At the AM05 level, TiNiCo2 (space group P4/mmm) (2.5 GPa) shows a magnetic moment per atom of 0.40 μ_B/atom.
At the r2SCAN+rVV10 level, HfTiMoS6 (space group R3) shows a magnetic moment per atom of 0.22 μ_B/atom.
According to r2SCAN, CoPt2Zn (space group P4mm) (on the lattice of CoNi2Zn) has a magnetic moment per atom of 0.45 μ_B/atom.
At the MS-PBEl level, Co5Al (space group P-62m) (+2% equibiaxial strain in (0001), other strain components zero) shows a magnetic moment per atom of 1.35 μ_B/atom.
Measurements on Fe3Ge (cubic L1_2 (ε1), Pm-3m) find a saturation moment per atom of 1.65 μB (0 K). At the SCAN+rVV10 level, Fe3Ge (space group Pm-3m) (magnetic configuration: parallel) shows a magnetic moment per atom of 1.92 μ_B/atom.
At the PBEsol+SOC level, Mn2Co3Si (space group P63/mmc) (in the Ti2Co3Si lattice) shows a magnetic moment per atom of 1.62 μ_B/atom.
At the HISS level, Fe3Se (space group Cmcm) shows a magnetic moment per atom of 2.45 μ_B/atom.
According to B3LYP, Mg5Ni3O8 (space group R-3m) (spins parallel) has a magnetic moment per atom of 0.38 μ_B/atom.
At the vdW-DF-C09 level, C10H22MnN4O16P4 (space group P-1) shows a magnetic moment per atom of 0.09 μ_B/atom.
According to r2SCAN, V2MoS2Se4 (space group P3m1) has a magnetic moment per atom of 0.22 μ_B/atom.
Measurements on Mn2CoGe (F-43m) at ambient pressure find a saturation moment per atom of 0.7475 μB (polycrystal, 5 K, SQUID). At the mBEEF level, Mn2CoGe (space group F-43m) (8 GPa) (remark: doubtful: the run may have ended in a false, metastable or unconverged electronic or spin state) shows a magnetic moment per atom of 1.90 μ_B/atom.
According to LDA, Fe3Co4Si (space group I4/mmm) has a magnetic moment per atom of 1.66 μ_B/atom.
According to r2SCAN, PbNi2F6 (space group P-31m) has a magnetic moment per atom of 0.44 μ_B/atom.
According to PBEsol+SOC, Fe7Sn7F34 (space group C2/m) (remark: not the ground state) has a magnetic moment per atom of 0.71 μ_B/atom.
As measured, Fe3Pt (Cu3Au type, Pm-3m) has a saturation moment per atom of 2.24 μB (0 K, ordered state). At the LDA level, Fe3Pt (space group P2/m) shows a magnetic moment per atom of 2.05 μ_B/atom.
At the r2SCAN level, MnCr4Al (space group F-43m) shows a magnetic moment per atom of 0.24 μ_B/atom.
At the HSE06 level, TaRuPt4 (space group F-43m) shows a magnetic moment per atom of 0.23 μ_B/atom.
At the PBEsol level, Np2Rh2Sn (space group P4/mbm) shows a magnetic moment per atom of 1.29 μ_B/atom.
According to PBEsol, La5V2O12 (space group C2/m) (spins ferromagnetic) has a magnetic moment per atom of 0.05 μ_B/atom.
At the LDA (VWN) level, MnSeTe (space group P3m1) shows a magnetic moment per atom of 0.99 μ_B/atom.
According to r2SCAN, NbNi8 (space group I4/mmm) has a magnetic moment per atom of 0.23 μ_B/atom.
According to LDA, V2WFe2 (space group R-3m) has a magnetic moment per atom of 0.57 μ_B/atom.
At the LDA (VWN) level, VRuCoNi (space group Pmmm) shows a magnetic moment per atom of 0.10 μ_B/atom.
At the MS1 level, Co2NiIn3 (space group I4/mmm) (I4/mmm ordering, 67% unlike pairs) shows a magnetic moment per atom of 0.40 μ_B/atom.